{"compound": "Mg2Cd4SeTe5", "space_group": "Pmm2", "system": "neutral Te vacancy (site 4 of 5), 24-atom cell", "method": "hybrid DFT (HSE06)", "computed largest gap near E_F [eV]": 1.752, "computed highest occupied to lowest unoccupied eigenvalue gap [eV]": 1.752}
{"compound": "K₂GeSe₃", "space_group": "P1̄, no. 2", "method": "DFT-PBEsol", "computed largest gap near E_F [eV]": 1.679, "computed highest occupied to lowest unoccupied eigenvalue gap [eV]": 1.679}
{"compound": "open-framework Si (Si24)", "observed": "band gap 1.3 eV (open-framework Si24, quasidirect)", "method": "hybrid DFT (HSE06)", "computed largest gap near E_F [eV]": 1.029, "computed highest occupied to lowest unoccupied eigenvalue gap [eV]": 1.029}
{"compound": "Rb3LuF6", "space_group": "C2/m", "system": "O substituting for F (3-fold site), 1 in 18", "method": "HISS", "computed largest gap near E_F [eV]": 4.998, "computed highest occupied to lowest unoccupied eigenvalue gap [eV]": 4.998, "total spin magnetic moment of the cell [μB]": 1, "highest spin magnetic moment among all atomic sites [μB]": 0.893}
{"compound": "palmierite-type Nb₂Ba₃O₈", "method": "DD-r²SCANH", "computed largest gap near E_F [eV]": 7.511, "computed highest occupied to lowest unoccupied eigenvalue gap [eV]": 7.511}
{"compound": "RuRbCl₆", "space_group": "R3̄m, no. 166", "method": "r²SCAN0", "computed largest gap near E_F [eV]": 2.755, "computed highest occupied to lowest unoccupied eigenvalue gap [eV]": 2.755, "highest spin magnetic moment among all atomic sites [μB]": 2.135}
{"compound": "In2AsSb", "space_group": "Pm", "system": "P substituting for Sb (site 3 of 3), 1 in 6", "observed": "InAs0.50Sb0.50 (alloy, zinc blende, F-43m): band gap 0.11 eV (film, 5 K, magneto-infrared transmission)", "method": "hybrid DFT (HSE06)", "computed largest gap near E_F [eV]": 0.224, "computed highest occupied to lowest unoccupied eigenvalue gap [eV]": 0.224}
{"compound": "breyite (CaSiO3)", "space_group": "P-1", "system": "Se substituting for O (site 1 of 9), 1 in 36", "method": "evGW0@r²SCAN", "computed largest gap near E_F [eV]": 6.486, "computed highest occupied to lowest unoccupied eigenvalue gap [eV]": 6.486}
{"compound": "AlGa₄InSb₆", "space_group": "P2, no. 3", "system": "neutral vacant antimony site (next to 4 Ga), supercell size: 24 atoms", "method": "DFT (r2SCAN)", "remark": "doubtful", "computed largest gap near E_F [eV]": 0.275}
{"compound": "ZnNa₂Si₂O₆", "space_group": "Fdd2, no. 43", "system": "substitutional sulfur impurity at the oxygen site (site 2 of 3), substituted fraction x = 1/24", "method": "r²SCAN-L", "computed largest gap near E_F [eV]": 3.795, "computed highest occupied to lowest unoccupied eigenvalue gap [eV]": 3.795}
{"compound": "Al₂Ga₂P₃As", "space_group": "Pm, no. 6", "system": "neutral gallium antisite on the aluminum site (next to 2 As and 2 P), supercell size: 32 atoms", "method": "HISS", "computed largest gap near E_F [eV]": 2.351, "computed highest occupied to lowest unoccupied eigenvalue gap [eV]": 2.351}
{"compound": "BaCuCoF6", "space_group": "C2", "system": "neutral F vacancy (site 3 of 3), 27-atom cell", "method": "LC-ωPBE", "remark": "doubtful", "computed largest gap near E_F [eV]": 5.199}
{"compound": "ZrHf₄S₉Se", "space_group": "P3m1, no. 156", "method": "B1WC", "computed largest gap near E_F [eV]": 1.337, "computed highest occupied to lowest unoccupied eigenvalue gap [eV]": 1.337}
{"compound": "Ga6Al2P3As5", "space_group": "Pm", "system": "neutral P-on-As antisite (site 2 of 5), 32-atom cell", "method": "hybrid DFT (HSE06)", "computed largest gap near E_F [eV]": 1.938, "computed highest occupied to lowest unoccupied eigenvalue gap [eV]": 1.938}
{"compound": "Al₂Zn₃S₅Se", "space_group": "R3, no. 146", "system": "neutral selenium antisite on the sulfur site (site 1 of 3), supercell size: 33 atoms", "method": "hybrid DFT (HSE06)", "computed largest gap near E_F [eV]": 3.505, "computed highest occupied to lowest unoccupied eigenvalue gap [eV]": 3.505}
{"compound": "double perovskite TaInBa₂O₆", "method": "evGW@r²SCAN", "computed largest gap near E_F [eV]": 6.493, "computed highest occupied to lowest unoccupied eigenvalue gap [eV]": 6.493}
{"compound": "KGeO₆I", "space_group": "P312, no. 149", "system": "neutral native oxygen interstitial, supercell size: 27 atoms", "method": "DD-RSH-CAM+SOC", "computed largest gap near E_F [eV]": 6.347, "computed highest occupied to lowest unoccupied eigenvalue gap [eV]": 6.347}
{"compound": "NaCaVO4", "space_group": "Cmcm", "system": "Nb substituting for V, 1 in 4", "method": "DD-RSH-CAM", "computed largest gap near E_F [eV]": 7.689, "computed highest occupied to lowest unoccupied eigenvalue gap [eV]": 7.689}
{"compound": "ZnGeO3", "space_group": "Pnma", "system": "P substituting for O (4-fold site), 1 in 24", "method": "DFT (LDA)", "computed largest gap near E_F [eV]": 0.213, "computed highest occupied to lowest unoccupied eigenvalue gap [eV]": 0.213}
{"compound": "GaIn₂BP₄", "space_group": "Pm, no. 6", "method": "hybrid DFT (HSE06)", "computed largest gap near E_F [eV]": 0.888, "computed highest occupied to lowest unoccupied eigenvalue gap [eV]": 0.888}
{"compound": "corundum-type In2O3", "space_group": "R-3c", "system": "Au substituting for In, 25% Au", "observed": "undoped In2O3 (corundum type, R-3c): band gap 3.0 eV (approximate)", "method": "PBE0", "computed largest gap near E_F [eV]": 2.290, "computed highest occupied to lowest unoccupied eigenvalue gap [eV]": 2.290, "total spin magnetic moment of the cell [μB]": 2, "highest spin magnetic moment among all atomic sites [μB]": 0.949}
{"compound": "GeSi₆", "space_group": "R3̄m, no. 166", "system": "substitutional tin impurity at the germanium site, substituted fraction x = 1/8", "method": "TASK", "computed largest gap near E_F [eV]": 0.885, "computed highest occupied to lowest unoccupied eigenvalue gap [eV]": 0.885}
{"compound": "ordered In₀.₈Al₀.₂Sb", "space_group": "F222, no. 22", "system": "substitutional silicon impurity at the indium site (site 2 of 2), substituted fraction x = 1/12", "method": "hybrid DFT (HSE06)", "computed largest gap near E_F [eV]": 0.425, "computed highest occupied to lowest unoccupied eigenvalue gap [eV]": 0.000}
{"compound": "BaNb2O6", "space_group": "Pbam", "system": "Re substituting for Nb, 1 in 8", "observed": "undoped BaNb2O6 (C2221): band gap 3.77 eV (powder, diffuse reflectance)", "method": "DD-RSH-CAM", "remark": "doubtful", "computed largest gap near E_F [eV]": 2.663}
{"compound": "Zn2GeSiN4", "space_group": "I-42m", "system": "neutral Si-on-Ge antisite, 40-atom cell", "method": "hybrid DFT (HSE06)", "computed largest gap near E_F [eV]": 3.312, "computed highest occupied to lowest unoccupied eigenvalue gap [eV]": 3.312}
{"compound": "LuYS₃", "space_group": "Cmcm, no. 63", "system": "neutral interstitial helium atom, supercell size: 30 atoms", "method": "r²SCAN+SOC", "computed largest gap near E_F [eV]": 1.082, "computed highest occupied to lowest unoccupied eigenvalue gap [eV]": 1.082}
{"compound": "ordered Sn₀.₁Ge₀.₃Si₀.₆", "space_group": "I4̄m2, no. 119", "system": "neutral interstitial hydrogen atom, supercell size: 30 atoms", "method": "hybrid DFT (HSE06)", "computed largest gap near E_F [eV]": 0.476, "computed highest occupied to lowest unoccupied eigenvalue gap [eV]": 0.000}
{"compound": "hexagonal CdLiBO₃", "system": "substitutional gallium impurity at the cadmium site, substituted fraction x = 1/6", "method": "hybrid DFT (HSE06)", "computed largest gap near E_F [eV]": 3.391, "computed highest occupied to lowest unoccupied eigenvalue gap [eV]": 0.000}
{"compound": "ordered Cd₀.₂₅Zn₀.₇₅O", "space_group": "Pmn2₁, no. 31", "system": "substitutional bromine impurity at the oxygen site (site 1 of 3), substituted fraction x = 1/16", "observed": "Cd0.25Zn0.75O (alloy, P63mc): band gap 2.46 eV (film, near-band-edge luminescence)", "method": "hybrid DFT (HSE06)", "computed largest gap near E_F [eV]": 1.790, "computed highest occupied to lowest unoccupied eigenvalue gap [eV]": 0.000}
{"compound": "Fe₃Li₃Cs₃AsS₅", "space_group": "P1, no. 1", "system": "middle pair", "method": "PBEsol0", "remark": "doubtful", "computed largest gap near E_F [eV]": 1.569, "computed highest occupied to lowest unoccupied eigenvalue gap [eV]": 1.569}
{"compound": "cubic K₂SiH₆", "system": "substitutional chlorine impurity at the hydrogen site, substituted fraction x = 1/24", "method": "hybrid DFT (HSE06)", "computed largest gap near E_F [eV]": 3.281, "computed highest occupied to lowest unoccupied eigenvalue gap [eV]": 3.281}
{"compound": "CuRb₄Si₂O₇", "space_group": "P1̄, no. 2", "system": "neutral native rubidium interstitial, supercell size: 28 atoms", "method": "DFT-PBEsol", "computed largest gap near E_F [eV]": 1.414, "computed highest occupied to lowest unoccupied eigenvalue gap [eV]": 0.318}